Simulation summary

compound, symmetry, case, method, remark, result, measured
NaSnSbO3, P213, -, r2SCAN, -, magnetic moment per atom 0.00 Bohr magnetons per atom, -
hexagonal BiNi₄Sb₃, P6̄m2, -, r2SCAN, -, formation energy from the elements -0.18 eV atom⁻¹, -
tetragonal Sn₃Pt₁₂Mn, P4/mmm, -, r2SCAN, the magnetic order is undecided, site magnetic moment (max.) 4.18 μ_B; magnetisation μ_0M 0.24 T; absolute spin polarisation at the Fermi level 6 %; energy gain of the FM state over the most stable alternative spin configuration -2 meV per magnetic atom, -
monoclinic WCa₃O₆, P2₁/c, compare: structure, LDA, -, LDA equilibrium volume 12.25 Å³/atom; E_f (LDA) -3.180 eV atom⁻¹, "volume = 12.91 Å³/atom (diffraction), formation enthalpy = -2930.5 kJ/mol, or -3.0372 eV/atom (298 K)"
tetragonal Ni₃₃O₃₂, P4̄2m, -, r2SCAN, -, crystal density 6.81 g/cc; energy relative to competing phases 101 meV per atom; cohesion energy 4.81 eV atom⁻¹, -
hexagonal Ti₂Si, P6₂22, -, r2SCAN, -, site magnetic moment (max.) 0.23 μ_B; magnetisation μ_0M 0.00 T; absolute spin polarisation at the Fermi level 2 %, -
KNbTe2, Cm, -, HSE06, -, computed energy band gap 1.02 eV, -
rhombohedral InScB, R3̄m, -, r2SCAN, -, crystal density 5.74 g/cc; cohesion energy 4.79 eV atom⁻¹; total DOS at the Fermi energy 0.546 per eV per atom, -
V32N3, P2/m, -, r2SCAN, -, rigidity modulus 57 GPa; Young's modulus of elasticity 157 GPa, -
orthorhombic SnHf₃O₈, Pmmm, -, r2SCAN, -, volume per atom 12.5 Å³/atom, -
orthorhombic LuAsO₄, Cmcm, -, HSE06, -, computed minimum direct band gap 5.63 eV, -
monoclinic SnGeO₂F₄, C2/m, -, r2SCAN+rVV10, -, formation energy from the elements -2.33 eV atom⁻¹, -